Computed values

Ga5P3As2 [I-4m2, tetragonal]
functional: DFT (PBEsol)
computed bandgap: 1.17 eV
observed: GaAs0.4P0.6 (alloy, F-43m): band gap = 2.1 eV (300 K)

Ga6AlP3As4 [R3m, rhombohedral]
functional: DFT (PBEsol)
frequency of the lowest Γ-point optical mode (negative values denote imaginary frequencies): 36.78 cm-1
mean κ_lat (T = 300 K): 28.90 W/m-K
lattice thermal conductivity κ_⊥ (normal to c) at room temperature: 32.83 W/m-K
c-axis lattice thermal conductivity at room temperature: 21.04 W/m-K
average κ_L at room temperature (isotopically pure): 29.55 W/m-K

AgTlSiSe4 [I-4, tetragonal]
functional: WC
remark: doubtful: the gap is so narrow that the bands may be inverted
electron effective mass m*: 0.06 m_e

InAl3Sb4 [P-43m, cubic], pressure: 1 GPa
functional: r2SCAN meta-GGA
computed bandgap: 1.20 eV